DFT results

In the lab, MoBi2O6 (Pca21) shows a volume of 13.62 Å³/atom (diffraction). At the DFT-r2SCAN level, MoBi2O6 [No. 29] shows a mean atomic volume of 14 Å³ per atom.
At the r2SCAN+rVV10 level, Sn3CoF3 [No. 204] shows a mean atomic volume of 17 Å³ per atom.